tetragonal GeSe₂ in No. 122, ε_biax = -1.5% in the (110) plane, all other strains zero; HSE06; computed band gap E_g 2.57 eV [expt.: unstrained GeSe2 (P21/c): band gap 2.74 eV (at an unstated temperature)]
orthorhombic Al₂SiO₅ in No. 58; HSE06; computed band gap E_g 6.83 eV [expt.: band gap 9.2 eV (andalusite, 300 K, normal-incidence specular reflectance)]
BaSiF6 in R-3, on the lattice of SrSiF6; LDA (remark: doubtful); computed band gap E_g 7.84 eV
CeIrAl4Ga2 in P4/mmm; HSE12s; computed band gap E_g 0.00 eV
orthorhombic MgB₄ in No. 62, (100) in-plane biaxial strain of +1.2%; r²SCAN; computed band gap E_g 0.42 eV
monoclinic C₁₂H₁₂O₄ in No. 12, at 4.5 GPa; HSE06+D3(BJ); computed band gap E_g 5.76 eV
monoclinic CdSbO₂F in No. 11, +2% strain along [010], no Poisson relaxation; HSEsol; computed band gap E_g 2.99 eV
orthorhombic MgGa₂O₄ in No. 62, shear strain of +3.38% between the [100] and [010] directions; HSE06; computed band gap E_g 4.82 eV
Li2SnGeS4 in Cm; HSE06; computed band gap E_g 2.70 eV
rhombohedral Hg₃CdS₂Se₂ in No. 166; r²SCAN; computed band gap E_g 0.00 eV
CrPd3 in I4/mmm, at 7.5 GPa; PBEsol+DMFT; computed band gap E_g 0.00 eV
orthorhombic InB₃N₄ in No. 38, (010) in-plane biaxial strain of +0.75%; B1WC; computed band gap E_g 1.94 eV